DFT results

tetragonal Fe3AlSi2 in P4/mmm | DFT (r2SCAN) | lattice parameter along the a axis: 2.758 angstrom | lattice parameter c: 8.311 angstrom | density: 6.584 g/cm3 | mean nearest-neighbour distance: 2.361 angstrom | average bond length from Al to its 14 closest atoms: 2.588 angstrom
tetragonal scandium niobate (ScNbO4) in I41/a | DFT (LDA) (remark: doubtful: it includes the strain energy of another functional's geometry) | formation energy from the elements: -3.48 eV atom⁻¹
monoclinic lead tetroxide (Pb3O4) in P21/c, in the Sn3O4 lattice | M06-HF | calculated Eg^dir: 8.921 eV
monoclinic Tl3SeCl in C2/m | DFT (r2SCAN) | CBM effective mass: 0.40 mₑ
orthorhombic CdPb3S3Se in Pmmm | PET-OMAD-S (machine-learned potential) | formation energy from the elements: -0.51 eV atom⁻¹
rhombohedral RbAcSeTe in R3m, in the KAcSeTe lattice | DFT (r2SCAN) | static k value: 10.2
silicon-III, uniaxial ε_[001] = +3%, ε⊥ = 0 | MACE-MPA-0 (machine-learned potential) | lowest zone-center optical phonon frequency (negative if imaginary): 118.8 cm^-1
2H-ScCuO2 in P63/mmc, -3% uniaxial strain along [1-100] | HSE12 | calculated Eg^dir: 4.175 eV; vs measured: unstrained ScCuO2 (3-layer polytype, R-3m): optical gap = 3.88 eV (powder, UV-vis absorption spectra)